Au₃Cu (space group I4/mmm, No. 139), +2.4% biaxial strain parallel to (100) by EAM (force field) -> volume per atom 15.4 A^3/atom; vs expt.: unstrained Au3Cu (Pm-3m): volume 15.58 Å³/atom (diffraction)
ordered PbS₀.₄Se₀.₄Te₀.₂ (space group R3m, No. 160), -1% [0001] uniaxial strain by DFT-PBEsol -> volume per atom 28.1 A^3/atom
La₄P₃Se (space group I4/mmm, No. 139) by DFT-PBEsol -> volume per atom 26.8 A^3/atom
RuZn₂ (space group P4/mmm, No. 123) by DFT-PBEsol -> volume per atom 16.7 A^3/atom
Ti3RuRh2 (space group P4/mmm) by DFT-r2SCAN -> volume per atom 14.6 A^3/atom
RbICl2 (space group P63/mmc) by DFT-r2SCAN -> volume per atom 47.0 A^3/atom
Rb3AgO2 (space group Ibam) by vdW-DF-cx -> volume per atom 23.5 A^3/atom; vs expt.: Rb3AgO2 (P212121): volume 24.55 Å³/atom (diffraction)
CrB-type NbB, +1.5% biaxial strain parallel to (010) by DFT-HSE06 -> volume per atom 11.5 A^3/atom; vs expt.: unstrained NbB (Cmcm): volume 11.39 Å³/atom (diffraction)
ordered In₀.₈Al₀.₂P₀.₂As₀.₈ (space group Imm2, No. 44) by DFT-HSE06 -> volume per atom 26.7 A^3/atom
Ag₂CuAuSb₂ (space group P4̄m2, No. 115) by HSE12 -> volume per atom 20.2 A^3/atom
CsZnP (space group P63/mmc) by DFT (LDA) -> volume per atom 26.7 A^3/atom
Er₃Sb₂Te (space group P3̄m1, No. 164) by DFT-HSE06 -> volume per atom 28.9 A^3/atom
Sr₄OSe₃ (space group P4/mmm, No. 123) by r2SCAN+D3(BJ) -> volume per atom 27.5 A^3/atom
MgLaZnIn₂ (space group I4̄m2, No. 119) by DFT-r2SCAN -> volume per atom 24.8 A^3/atom
CaPb2WO6 (space group C2/m) by r2SCAN+rVV10 -> volume per atom 14.0 A^3/atom
ordered PbSe₀.₈Te₀.₂ (space group R3m, No. 160) by BEEF-vdW -> volume per atom 41.9 A^3/atom